{"formula": "xenotime O₄PY", "xc": "B3LYP", "theoretical band gap [eV]": 8.0, "observed": "band gap 8.1 eV"}
{"formula": "α-BLi₃O₃", "xc": "DFT-PBEsol", "theoretical band gap [eV]": 5.3}
{"formula": "triclinic CuSO₄·5H₂O", "sg": "P1̄", "case": "on the r2SCAN+rVV10 structure", "xc": "HISS", "theoretical band gap [eV]": 5.9}
{"formula": "phenacite (Be₂O₄Si)", "xc": "DFT-PBE", "theoretical band gap [eV]": 5.8, "observed": "band gap 8.5 eV (single crystal, 300 K, estimate from VUV reflection and luminescence excitation spectra)"}
{"formula": "Na2WO4", "sg": "Fd-3m", "xc": "DFT-HSE06", "theoretical band gap [eV]": 6.7}
{"formula": "triclinic AgI₃O₉Pd", "sg": "P1̄", "case": "on the r2SCAN structure", "xc": "DFT-HSE06", "theoretical band gap [eV]": 3.3}
{"formula": "2-MnP₄", "xc": "HSEsol", "theoretical band gap [eV]": 1.6, "observed": "MnP4 (monoclinic 8-layer (8L), C2/c): band gap 0.28 eV (single crystal, thermal gap, twice the resistivity activation energy, resistivity vs temperature)"}
{"formula": "monoclinic Cu₂GeS₃", "case": "on the r2SCAN structure", "xc": "TASK", "theoretical band gap [eV]": 0.8, "observed": "band gap 1.59 eV (exciton photoluminescence)"}
{"formula": "RbCaF3", "sg": "Pm-3m", "xc": "HSEsol", "theoretical band gap [eV]": 8.7, "observed": "band gap 10.9 eV"}
{"formula": "rhombohedral H₃InO₃", "sg": "R3̄", "case": "on the r2SCAN structure", "xc": "QSGW", "theoretical band gap [eV]": 7.2, "observed": "H3InO3 (Im-3): band gap 5.15 eV"}
{"formula": "zinc-blende TeZn", "xc": "rVV10", "theoretical band gap [eV]": 0.8, "observed": "band gap 2.39 eV (2 K)"}
{"formula": "BaTm2CuO5", "sg": "Pnma", "xc": "BLYP", "remark": "4f levels left out", "theoretical band gap [eV]": 0.8}
{"formula": "gamma-Bi₂O₆W", "xc": "B3LYP", "theoretical band gap [eV]": 4.2}
{"formula": "tetragonal copper iron selenide CuFeSe₂", "sg": "P4̄2m", "xc": "r2SCAN+D3", "remark": "D3 may have made this false", "theoretical band gap [eV]": 0.6}
{"formula": "Cs2HgSn3S8", "sg": "P212121", "xc": "PBE0", "theoretical band gap [eV]": 3.6, "observed": "band gap 2.72 eV (orthorhombic)"}
{"formula": "monoclinic lead bismuth selenide Pb₇Bi₄Se₁₃", "sg": "C2/m", "case": "on the r2SCAN+rVV10 structure", "xc": "LC-ωPBE", "theoretical band gap [eV]": 4.7, "observed": "band gap 0.29 eV (monoclinic)"}
{"formula": "omeiite (OsAs2)", "sg": "Pnnm", "xc": "B3LYP", "theoretical band gap [eV]": 1.6, "observed": "optical gap 0.9 eV (300 K, direct)"}
{"formula": "Ba8Sn4S15", "sg": "Pca21", "xc": "DFT (LDA)", "theoretical band gap [eV]": 1.8, "observed": "band gap 2.31 eV (orthorhombic)"}
{"formula": "tetragonal InLa₄S₉Sb", "sg": "P4₁2₁2", "xc": "HSE06, corrected for spin-orbit coupling", "theoretical band gap [eV]": 3.2, "observed": "optical gap 2.07 eV"}
{"formula": "orthorhombic Ag₂CrO₄", "case": "on the r2SCAN structure", "xc": "DFT-HSE06", "theoretical band gap [eV]": 2.5, "observed": "band gap 1.75 eV (powder)"}
{"formula": "1T-ZrSe2", "sg": "P-3m1", "case": "on the r2SCAN+rVV10 structure", "xc": "r2SCANh", "theoretical band gap [eV]": 1.1, "observed": "band gap 1.1 eV (1T)"}
{"formula": "marcasite FeTe2", "sg": "Pnnm", "xc": "DFT-HSE06", "theoretical band gap [eV]": 1.3, "observed": "band gap 0.92 eV (marcasite, polycrystal, thermal gap, from data above 600 K)"}
{"formula": "monoclinic HfO₂", "sg": "P2₁/c", "xc": "HSEsol", "theoretical band gap [eV]": 5.6, "observed": "band gap 5.7 eV (monoclinic)"}
{"formula": "spinel Mn₂O₄Zn", "xc": "r2SCANh", "theoretical band gap [eV]": 2.4, "observed": "band gap 1.7 eV (spinel, p-type)"}
{"formula": "tetragonal La₂O₂Te", "sg": "I4/mmm", "xc": "DFT-HSE06", "theoretical band gap [eV]": 2.8}
{"formula": "monoclinic Ag₂I₄MoO₁₄", "sg": "C2/c", "case": "on the r2SCAN structure", "xc": "B3LYP", "theoretical band gap [eV]": 3.5}
{"formula": "pseudo-hollandite Cr₅Se₈Tl", "xc": "rVV10", "theoretical band gap [eV]": 0.5}
{"formula": "monoclinic AuITe", "sg": "P2₁/c", "xc": "DFT-HSE06", "theoretical band gap [eV]": 1.6, "observed": "optical gap 0.9 eV (approximate value, spectral reflectance)"}
{"formula": "Ag5SbS4", "sg": "Cmc21", "case": "on the r2SCAN structure", "xc": "DD-RSH-CAM with spin-orbit coupling", "theoretical band gap [eV]": 1.8, "observed": "band gap 1.62 eV (stephanite, powder, diffuse reflectance spectroscopy)"}
{"formula": "monoclinic yttrium chloride YCl₃", "sg": "C2/m", "xc": "PBE0", "theoretical band gap [eV]": 7.2}
{"formula": "CrOCl", "sg": "Pmmn", "case": "on the r2SCAN+U+rVV10 structure", "xc": "DFT-HSE06", "theoretical band gap [eV]": 3.3, "observed": "band gap 2.8 eV (bulk)"}
{"formula": "monoclinic FeGe₃K₂Se₈", "sg": "P2₁", "xc": "DFT-HSE06", "theoretical band gap [eV]": 2.3, "observed": "band gap 1.95 eV (monoclinic)"}